LiLaP4O12 (C2/c): calculated and measured properties

Volume: calculated: r2SCAN meta-GGA 13.08 Å³/atom | lab: 12.50 Å³/atom (298 K, diffraction)